DFT results

Bi₂S₄Sn (space group R-3m) | r2SCAN+rVV10 | ρ: 6.16 g cm⁻³ | formation energy ΔE_cp relative to the most competing phases: 48 meV per atom | atomisation energy per atom: 3.41 eV per atom
Fe3Rh2TeSe12 (space group P21/m), no spin | r2SCAN | ρ: 6.84 g cm⁻³ | atomisation energy per atom: 3.51 eV per atom
Sn2Sb2Se5 (space group P-3m1) | r2SCAN+rVV10 | bulk modulus B_0: 40 GPa
Be₂C₃Ti₂ (space group R-3m), (0001) face | r2SCAN | surface formation energy: 1.9 J m-2
TmCuAsO (space group P4/nmm) | r2SCAN | modulus of rigidity: 37 GPa | Young modulus: 98 GPa
As₈Cs₈KYZr₃ (space group C2) | r2SCAN | total magnetic moment per atom: 0.0 Bohr magnetons per atom
BaPb3Fe2Nb2O12 (space group Pmn21) | r2SCAN+U | ρ: 7.85 g cm⁻³ | formation energy ΔE_cp relative to the most competing phases: 16 meV per atom
OsRe₂Ti₂W₃ (space group R-3m), (10-10) face | r2SCAN | WF: 4.1 eV
Hf3AlN (space group Cmcm) | r2SCAN | computed band gap E_g: 0.0 eV
As₂Ca₃O₆ (space group P2₁/c), temperature: 300 | Boltzmann equation in r2SCAN | directionally averaged lattice thermal conductivity κ_L at 300 K from the r2SCAN phonon BTE: 1.28 W/(m K) | lowest directional κ_L at 300 K (r2SCAN, phonon BTE): 1.16 W/(m K) | max-to-min anisotropy ratio of the phonon thermal conductivity at 300 K from r²SCAN BTE calculations: 1.28 | average frequency-normalised phonon broadening at 300 K at the r2SCAN level: 4.0 % | off-diagonal fraction κ_OD/κ_L at 300 K (BTE, r2SCAN): 39.05 %
BiTeY₂ (space group R-3m) | r2SCAN | bulk modulus B_0: 61 GPa
KSSeTe₂Tl₃ (space group P2₁) | HSE06 | computed minimum direct band gap: 1.45 eV
ScMg2AlB8 (space group P6/mmm), spin-orbit: if heavy | r2SCAN | phonon-limited resistivity at 300 K along the most conductive direction (r2SCAN, with any spin-orbit correction): 6.67 uOhm cm | r2SCAN electrical resistivity anisotropy ratio (max/min, including any SOC correction): 3.49 | ρ_ph(77 K) from Ziman's formula (r2SCAN, with any SOC correction): 0.24 uOhm cm | relative increase in electron-phonon resistivity with temperature at 300 K in r²SCAN (spin-orbit correction included, if any): 0.580 % per K | electron transport relaxation time τ_tr at 300 K (Drude model, r2SCAN, incl. any SOC correction): 24.0 fs | ω_p (r2SCAN + SOC correction, if any): 4.83 eV
STl₂ (space group P-3m1) | HSE06+D3 | V/N: 29 Å3/atom; vs observed: volume = 28.71 Å³/atom (diffraction)
AlBO₃ (space group C2/c) | r2SCAN | total magnetic moment per atom: 0.0 Bohr magnetons per atom
Ge₃Y (space group Cmcm) | PBEsol | total magnetic moment per atom: 0.0 Bohr magnetons per atom